crystal  space group  system  expt.  theory  remark  mean atomic volume [Å^3/atom]
ZrTiO4  Pmc21  -  -  PET-OMAD-S (machine-learned potential)  -  18.4
AlAu2Cu  P4/mmm, tetragonal  -  -  PET-OMAD-S (machine-learned potential)  -  14.9
AsCdGePSn  P1, triclinic  -  -  PET-OMAD-S (machine-learned potential)  -  23.5
calcite-type scandium orthoborate  R-3c, rhombohedral  -  volume = 9.93 Å³/atom (diffraction)  DFT (PBEsol)  -  10.0
Heusler Co2FeGe  Fm-3m, cubic  uniaxially strained by -1.2% along [110]  -  DFT (PBEsol)  -  11.2
Mg2Al  P63/mmc  -  -  DFT (r2SCAN)  -  20.2
N3Ti2W2  I4/mmm, tetragonal  -  -  hybrid DFT (HSE06)  -  10.5
AuBi3Cu2Mg6  Immm, orthorhombic  -  -  hybrid DFT (HSE06)  -  22.3
Nb3PtN  Pmmm  -  -  MACE-MPA-0 (machine-learned potential)  -  14.9
Co2SiGe2  P-3m1  -  -  HISS  -  12.3
Ga2InZn  R-3m, rhombohedral  -  -  DFT (r2SCAN)  -  19.6
CuSb  P63/mmc, hexagonal  -  -  DFT (PBEsol)  -  18.8
Cd3In2GaP3Se3  Cm  -  -  hybrid DFT (HSE06)  -  26.1
Mg2S3TeZn2  Amm2, orthorhombic  under 3 GPa  -  DFT (r2SCAN)  -  22.3
NbW2  Cmme, orthorhombic  -  -  DFT (PBEsol)  -  16.2
BiCa4ITe2  I4/mmm, tetragonal  -  -  vdW-DF-cx  -  32.4
boron monosulfide  P-3m1, trigonal  -  -  r2SCAN+rVV10  -  13.9
CoNiZn2  P4/mmm, tetragonal  -  -  hybrid DFT (HSE06)  -  12.5
linzhiite (iron disilicide)  -  uniaxially strained by -1% along [001]  unstrained FeSi2 (P4/mmm): volume = 12.47 Å³/atom (diffraction)  hybrid DFT (HSE06)  -  11.9
HS2Sb  C2/m, monoclinic  ε_biax = +0.8% in the (010) plane  -  BEEF-vdW  -  24.5
bcc gold  -  -  Au (Fm-3m): volume = 16.88 Å³/atom (293 K, diffraction)  DFT (r2SCAN)  -  17.6
C2GaNb3  P63/mmc, hexagonal  -  -  DFT (PBEsol)  -  13.1
AgCa3CuMg  I4/mmm, tetragonal  -  -  DFT (PBEsol)  -  25.3
AuHfPt2  I4/mmm, tetragonal  -  -  hybrid DFT (HSE06)  -  16.6
HgCd4Se2Te3  R3m  -  -  hybrid DFT (HSE06)  -  32.8
ordered Mg0.5Hg0.5S  R-3m, rhombohedral  ε_biax = +0.5% in the (0001) plane  -  PET-OMAD-S+D3(BJ) (machine-learned potential)  -  22.8
TaAu5  C2/m  at 9 GPa  -  EAM (force field)  doubtful: it relaxed to a cell whose proportions differ from the given one's by over 8%  16.5
ordered Mg0.8Zn0.2Se  I4/m, tetragonal  -  -  DFT (PBEsol)  -  19.9
AsGeTi  I4mm, tetragonal  -  -  PET-OMat-S (machine-learned potential)  -  16.5
α-lithium boronitride  -  -  volume = 9.45 Å³/atom (diffraction)  DFT (LDA)  -  8.8
IrRbS2  P-3m1, trigonal  -  -  DFT (PBEsol)  -  20.9
HfTaN  P4/nmm  -  -  DFT (r2SCAN)  -  14.1